crystal & symmetry & case & functional & remark & volume [Å³ per atom] & experimental value \\
\hline
TiY$_{3}$N & Pm$\bar{3}$m & - & LDA & doubtful & 21.0 & - \\
Sn$_{7}$Au$_{2}$Ca & I4/mmm & - & GGA-PBEsol & - & 25.6 & - \\
HfLa & Pm$\bar{3}$m & - & r2SCAN+SOC & - & 28.0 & - \\
Hg$_{3}$Be$_{3}$SeTe$_{5}$ & P3m1 & +1% uniaxial strain along [0001] & PET-OMAD-S (machine-learned potential) & - & 27.1 & - \\
Pb3Sn2MgS6 & C2/m & - & GGA-PBEsol & - & 23.7 & - \\
ordered TiSe$_{2.5}$S$_{0.5}$ & Pm & - & r2SCAN+D3(BJ) & - & 21.0 & - \\
InB$_{2}$NSb$_{2}$ & P3m1 & - & LDA & - & 17.0 & - \\
ordered Sc$_{2}$Te$_{0.75}$Se$_{2.25}$ & C2 & - & HSE06 & - & 25.6 & - \\
RuScBa$_{2}$O$_{6}$ & Fm$\bar{3}$m & - & HSE06 & not the ground state & 13.4 & - \\
CoIr$_{7}$ & Fm$\bar{3}$m & - & r²SCAN & - & 13.9 & - \\
PdNi2AsTe & P21/m & - & SevenNet-0 (machine-learned potential) & - & 17.4 & - \\
MnMgSTe & P4/mmm & - & MS-B86bl & not the ground state & 21.9 & - \\
Sc4AlSiNO8 & P21/c & - & r²SCAN & - & 11.5 & - \\
FeY & P6$_{3}$/mmc & - & HSE06 & - & 20.0 & - \\
Bi$_{4}$CuPd$_{3}$Sr$_{2}$ & P$\bar{4}$m2 & - & r²SCAN & - & 25.4 & - \\
C10H10Br6IN2P & C2/m & at 2 GPa & rVV10 & - & 14.3 & - \\
Ti$_{2}$Bi$_{3}$ScO$_{9}$ & C2/m & - & GGA-PBEsol & - & 12.8 & - \\
Pt$_{3}$Ta & Pm$\bar{3}$m & +1% biaxial strain in the (110) plane & r²SCAN & - & 15.8 & unstrained Pt3Ta (Pmmn): volume 15.39 Å³/atom (diffraction) \\
oxygen & I4/mmm & at 4 GPa, started as I4/mmm & r2SCAN+D3(BJ) & - & 9.4 & - \\
Ti3Pd5 & P4/mmm & at 5 GPa & PET-OMat-S (machine-learned potential) & - & 15.2 & - \\
spinel ferrous orthotitanate & Fd$\bar{3}$m & - & r²SCAN & - & 10.8 & volume 11.14 Å³/atom (diffraction) \\
Mo$_{3}$NbS$_{7}$Se & Cm & - & r2SCAN+D3(BJ) & - & 18.5 & - \\
Ge$_{5}$C$_{3}$ & P$\bar{4}$m2 & - & GFN1-xTB (tight binding) & - & 15.7 & - \\
Zn$_{4}$AuAgZr$_{2}$ & Amm2 & - & GGA-PBEsol & - & 16.6 & - \\